Q: What does GGA-PBEsol give for FeMgIn$_3$ in Pm$\bar{3}$m, No. 221 (remark: not the ground state; doubtful)?
A: The lowest optical phonon at the zone centre (negative if imaginary) is -28.83 cm⁻¹.

Q: What does WC give for NiPt$_3$ in P4/nmm, No. 129?
A: The density of states within about 0.2 eV of the Fermi level is 1.674 states/eV per atom, the spin polarisation near the Fermi level is -12.61 % and the largest spin moment on one atom is 0.572 μB.

Task: estimate the GGA-PBEsol result for YbPt$_3$B$_2$ in P6/mmm, No. 191.
Answer: elastic constant C44 98.20 GPa, Poisson's ratio (Hill average) 0.283, longitudinal speed of sound in a polycrystal 4.803 km/s, transverse speed of sound in a polycrystal 2.640 km/s and elastic Debye temperature 367.6 K

Q: What does DFT-LDA give for BN in Fmm2, No. 42 (shear strain of +1.5% between the [100] and [010] directions)?
A: The calculated band gap is 3.22 eV.
As measured, unstrained BN (hexagonal, P63/mmc) has a band gap of 6.4 eV (approximate).

Q: What does SG4 give for HfZr$_2$Se$_6$ in P$\bar{3}$1c, No. 163?
A: The mean electron mass is 0.44 m_e.

Q: What does GGA-PBEsol give for RuRhPtAl in F$\bar{4}$3m, No. 216?
A: The density of states within about 0.2 eV of the Fermi level is 1.433 states/eV per atom and the mean Fermi velocity is 2.127 10⁵ m/s.

Q: What does HSE give for VTi$_2$Si$_2$C$_5$ in P3m1, No. 156?
A: The energy of formation is -0.11 eV/atom.

Task: estimate the PET-OMat-S (machine-learned potential) result for ordered Ti$_2$IrSi$_{1.5}$Ge$_{0.5}$ in Imma, No. 74.
Answer: shear modulus (Hill average) 98.98 GPa, Young's modulus (Hill average) 248.8 GPa, highest zone-centre vibration of the computed cell 455.4 cm⁻¹, energy relative to the Amm2 order 3.930 meV/atom, Poisson's ratio (Hill average) 0.257 and longitudinal speed of sound in a polycrystal 6.112 km/s

Q: What does MACE-MPA-0 (machine-learned potential) give for LaNiO$_2$ in R$\bar{3}$m, No. 166?
A: The volume is 18.9 Å³/atom.

Q: What does HSE give for Zr$_2$Sn in P4/nmm, No. 129 (at the lattice parameters of Zr$_2$Ge)?
A: The calculated band gap is 0.00 eV.

Q: What does GGA-PBEsol give for CaCoNiGe$_2$ in I$\bar{4}$m2, No. 119?
A: The lattice constant a is 3.963 Å, the lattice constant c is 10.12 Å, the density is 6.331 g/cm³, the mean distance to the nearest neighbour is 2.479 Å, the shortest distance from Ca to its first shell of neighbours is 3.095 Å and the longest distance from Ca to its first shell of neighbours is 3.213 Å.

Q: What does GFN1-xTB (tight binding) give for Pd$_7$Hg in Fm$\bar{3}$m, No. 225?
A: The lowest optical phonon at the zone centre (negative if imaginary) is 54.91 cm⁻¹.

Q: What does HSE06+D3 give for COTe in R3m?
A: The lattice constant a is 7.056 Å, the lattice constant c is 6.309 Å, the density is 2.850 g/cm³, the mean distance to the nearest neighbour is 1.413 Å, the shortest distance from C to its first shell of neighbours is 1.156 Å and the longest distance from C to its first shell of neighbours is 1.156 Å.

Q: What does PET-OMat-S+D3(BJ) (machine-learned potential) give for Sr$_3$Mg$_2$Cu$_2$As$_4$ in P$\bar{3}$m1, No. 164?
A: The elastic constant C44 is 42.12 GPa, the Poisson's ratio (Hill average) is 0.204, the longitudinal speed of sound in a polycrystal is 4.810 km/s, the transverse speed of sound in a polycrystal is 2.932 km/s and the elastic Debye temperature is 340.0 K.

Task: estimate the evGW0@PBEsol result for C$_{20}$H$_{14}$N$_4$ in P$\bar{1}$, No. 2 (P = 6 GPa).
Answer: calculated band gap 3.19 eV

Q: What does BEEF-vdW give for V7Ni in Im-3m?
A: The calculated band gap is 0.00 eV.

Q: What does HSE give for Sc$_4$BiTe$_3$ in Pmmm, No. 47 (remark: doubtful: it includes the strain energy of another functional's geometry)?
A: The energy of formation is -1.15 eV/atom.

Q: What does rev-vdW-DF2 give for Hf$_2$SnS$_2$Se$_4$ in P3m1, No. 156?
A: The volume is 24.3 Å³/atom.

Q: What does GGA-PBEsol give for Cr$_2$Ru$_5$Rh$_5$ in P$\bar{4}$m2, No. 115?
A: The volume is 13.1 Å³/atom.

Q: What does r²SCAN give for MgLi$_4$P$_2$ in P4$_2$/mnm, No. 136?
A: The density is 1.820 g/cm³, the mean distance to the nearest neighbour is 2.454 Å, the lattice constant a is 7.034 Å, the lattice constant c is 4.205 Å and the mean distance from the Li site to its 9 nearest neighbours is 2.630 Å.

Task: estimate the rev-vdW-DF2 result for MgSn3O4 in P4mm.
Answer: mean electron mass 0.48 m_e

Q: What does HSE give for w-InN (shear strain of +2.25% between the [1$\bar{1}$00] and [11$\bar{2}$0] directions)?
A: The calculated band gap is 0.68 eV.
Experimentally, unstrained InN (P63mc) has a band gap of 0.7 eV (photoluminescence).

Task: estimate the r²SCAN result for Cd$_2$SnO$_3$ in P$\bar{3}$m1, No. 164.
Answer: energy of formation -1.08 eV/atom

Q: What does HSE06+D3(BJ) give for C$_{11}$H$_{17}$NO$_3$ in P1, No. 1 (-0.75% axial strain in the [001] direction) (remark: doubtful)?
A: The hole mass (harmonic mean over directions) is 5.811 m_e.